CsSrH₂F (P4/mmm, no. 123), under 1 GPa pressure
functional: LDA
volume per atom: 20.1 Å³/atom

Pb3S2Se (I4/mmm), at 4 GPa
functional: HSE06
volume per atom: 25.8 Å³/atom

Cd2HgZn2S5 (R3m)
functional: r²SCAN
calculated band gap Eg: 1.10 eV

In3GaP4 (Pmm2)
functional: PBEsol
formation energy from the elements: -0.24 eV atom⁻¹

Nb₂Mo (I4/mmm, no. 139)
functional: OFR2
D(E) averaged from about 0.2 eV below to about 0.2 eV above EF: 0.928 states/eV per atom
avg. Fermi velocity vF: 5.191 10⁵ m/s

CdAlSbSe (R3m)
functional: LDA
volume per atom: 27.5 Å³/atom

K₂InF₅ (P4/mmm, no. 123)
functional: SG4
remark: doubtful
hole effective mass (harmonic mean over directions): 4.144 m_e

RuIr₅ (Cmmm, no. 65), +2% (001) biaxial strain
functional: PBEsol
remark: without LO-TO splitting
top zone-centre optical mode: 207 cm-1

Mg₂Al₂S₃Te₂ (P3̄m1, no. 164)
functional: HSE06+D3
remark: without LO-TO splitting
top zone-centre optical mode: 576 cm-1

AlB2-type NbB2 (P6/mmm), +1.2% shear strain between [11-20] and [0001]
functional: MS-B86bl
calculated band gap Eg: 0.00 eV
observed: unstrained NbB2 (P6/mmm): band gap = 0 eV (a metal, no gap)

NaCuAl₂Se₄ (I4̄, no. 82)
functional: PET-MAD-S 1.6+D3(BJ) (machine-learned potential)
C44: 22.81 GPa
polycrystalline Poisson's ratio ν (Hill average): 0.353
polycrystalline longitudinal elastic wave velocity vl: 4.378 km s⁻¹
polycrystalline transverse sound velocity: 2.087 km s⁻¹
θD from the mean sound velocity: 244.0 K

WMo₂ (P4/nmm, no. 129)
functional: PBEsol+DMFT
largest lasting magnetic moment of any d shell in the paramagnetic regime: 0.061 Bohr magnetons
largest instantaneous d-shell magnetic moment: 1.747 Bohr magnetons
mass enhancement m*/m: 1.071